Computed values

## Cr3MnSe8 in R-3m
r2SCAN+rVV10 results
cell volume per atom: 21.0 Å³/atom

## RuGe in C2/m, #12, -2% uniaxial strain along [001]
DFT-PBEsol results
cell volume per atom: 15.0 Å³/atom

## Zn2CoMn in I4/mmm, #139, at 3 GPa
HISS results
cell volume per atom: 13.5 Å³/atom

## CaBa3Te4 in P4/mmm, #123
DFT-PBEsol results
cell volume per atom: 39.5 Å³/atom

## Kr in Im-3m, #229, at 1 GPa
rVV10 results
cell volume per atom: 37.8 Å³/atom

## CO2 in Pnma, #62, at 3 GPa
HSE06+D3 results
cell volume per atom: 12.3 Å³/atom
experiment: CO2 (Pa-3) at ambient pressure: volume = 14.82 Å³/atom (150 K, diffraction)

## SnZnTe2 in P63mc
r2SCAN+rVV10 results
cell volume per atom: 33.1 Å³/atom

## AuCu2Ba4 in P1, #1, Cm order
DFT (r2SCAN) results
cell volume per atom: 38.9 Å³/atom

## C10H6Br2AgI4N2 in P-1
HSE06+D3(BJ) results
cell volume per atom: 17.8 Å³/atom

## CuPt2Co3 in C2/m, #12, -1.5% biaxial strain in the (001) plane
MACE-MPA-0 (machine-learned potential) results
cell volume per atom: 12.8 Å³/atom

## Mn4Ti6ZrHf in I4/mmm, #139, at 5 GPa
hybrid DFT (HSE06) results
cell volume per atom: 14.9 Å³/atom

## Zr6GeP2 in P-62m, #189
DFT-PBEsol results
cell volume per atom: 18.7 Å³/atom

## WTeO6 in P6/mmm, #191, +1.2% biaxial strain in the (11-20) plane
DFT (r2SCAN) results
cell volume per atom: 14.9 Å³/atom

## InAl3N4 in Pm, +1% biaxial strain in the (001) plane
MACE-MPA-0+D3(BJ) (machine-learned potential) results
cell volume per atom: 11.8 Å³/atom

## C6Al2Cl10N2S4 in P-1, #2, at 6 GPa
rVV10 results
cell volume per atom: 17.4 Å³/atom
experiment: C6Al2Cl10N2S4 (P-1) at ambient pressure: volume = 22.63 Å³/atom (293 K, diffraction)

## Sr3GeO in Pnma, at 2 GPa
PET-OMat-S+D3(BJ) (machine-learned potential) results
cell volume per atom: 24.5 Å³/atom
experiment: Sr3GeO (Pnma) at ambient pressure: volume = 25.73 Å³/atom (diffraction)

## GeSiC in Ima2, at 3 GPa
PET-OMAD-S (machine-learned potential) results
cell volume per atom: 13.2 Å³/atom

## Pt3Fe4Mn in Pm, #6, +1% biaxial strain in the (001) plane
DFT-PBEsol results
cell volume per atom: 12.8 Å³/atom

## C4H4Cl2 in P-1, #2, at 4.5 GPa
PET-OMAD-S+D3(BJ) (machine-learned potential) results
cell volume per atom: 10.0 Å³/atom

## InZn2Sb2 in I4/mmm, #139, -1.2% biaxial strain in the (110) plane
PET-MAD-S 1.6 (machine-learned potential) results
cell volume per atom: 24.9 Å³/atom

## NiSb4Te7 in P-3m1, at 4 GPa
r2SCAN+rVV10 results
cell volume per atom: 27.4 Å³/atom

## ZrGa12 in Fm-3m
hybrid DFT (HSE06) results
cell volume per atom: 22.4 Å³/atom

## CsCrTe2 in R3m
DFT-PBEsol results
cell volume per atom: 31.1 Å³/atom

## Sc2CF2 in R-3m, #166
r2SCAN+D3(BJ) results
cell volume per atom: 13.0 Å³/atom